crystal; symmetry; case; observed; theory; remark; result
HfGaAl; Imma; -; -; HISS; -; density of states within about 0.2 eV of the Fermi level 0.152 states/eV per atom
CsCdP; P63/mmc; -; -; PBEsol; without LO-TO splitting; highest zone-center phonon 270 cm⁻¹
SnSiO4; I-4; at 10 GPa; -; optB88-vdW; -; volume 12.1 Å³ per atom
In3Se2S2; C2/m; -4.5% biaxial strain in the (001) plane; -; r2SCAN; without LO-TO splitting; highest zone-center phonon 264 cm⁻¹
SeTe2; P1; biaxially strained by +1% in the (001) plane, cell otherwise fixed; -; rVV10; -; lowest optical phonon at the zone centre (negative if imaginary) 45.87 cm⁻¹
Ag3Co3SeS5; Cm; -; -; LDA; doubtful: it includes the strain energy of another functional's geometry; formation energy -0.39 eV per atom
BaAlGaB2O7; R3; uniaxial [11-20] strain of +2.4%; -; r2SCAN+D4; -; static dielectric constant 6.3
Zr2PdSb3; P-4m2; biaxially strained by -1.5% in the (001) plane; -; HSE06; -; lowest optical phonon at the zone centre (negative if imaginary) 66.98 cm⁻¹
LaNi2P2; I4/mmm; -; -; r2SCAN; -; density of states within about 0.2 eV of the Fermi level 0.356 states/eV per atom
thortveitite-type indium germanate; C2/m; -; volume = 12.73 Å³/atom (300 K, diffraction); vdW-DF-cx; -; volume 13.4 Å³ per atom
CdZn2SeTe2; I-4m2; -; -; Stillinger-Weber (force field); -; "shear modulus (Hill average) 23.84 GPa; Young's modulus (Hill average) 62.62 GPa; elastic constant C11 81.69 GPa; elastic constant C12 36.18 GPa; elastic constant C13 45.97 GPa; elastic constant C33 84.58 GPa"
ordered Hf0.5Zr1.5Pt; P4mm; -; -; MS-B86bl; -; volume 19.6 Å³ per atom
Cu3WAs2; P-4m2; with the lattice vectors of CrCu3As2; -; PBEsol; -; density of states within about 0.2 eV of the Fermi level 0.287 states/eV per atom
MgTaIr2; P4/mmm; -; -; r2SCAN; -; "lattice constant a 3.003 Å; lattice constant c 6.921 Å; density 15.69 g/cm³; mean distance to the nearest neighbour 2.727 Å"
Sr2MgI6; C2/m; -; -; vdW-DF3-opt1; -; volume 40.7 Å³ per atom
Zn2Sc3InO8; R-3m; with the lattice vectors of Zn2Al3InO8; -; r2SCAN; -; static dielectric constant 10.9
Hf2TiN3; I4/mmm; -; -; vdW-DF-cx; -; formation energy -2.19 eV per atom
SnGe3O6; R3; -; -; HSE06; -; calculated band gap 3.94 eV
YScF6; Fm-3m; -; -; PBEsol; without LO-TO splitting; highest zone-center phonon 611 cm⁻¹
BaSrMg; F-43m; with the lattice vectors of BaSrIn; -; PBEsol; -; electrons' mean free path at 300 K 2.732 nm
Sn3Pb3S2Se4; C2; -0.5% biaxial strain in the (010) plane; -; r2SCAN+SOC; -; "energy relative to the unstrained cell 0.381 meV/atom; mean in-plane stress, positive in tension -0.460 GPa"
AgCu2Al; I4/mmm; -; -; SCAN+rVV10; -; "density of states within about 0.2 eV of the Fermi level 0.291 states/eV per atom; mean Fermi velocity 10.43 10⁵ m/s"
Nb2VIr; Ama2; -; -; r2SCAN+SOC; -; formation energy -0.47 eV per atom
RbTlCuAuI4; C2; -; -; HSE06; -; volume 42.7 Å³ per atom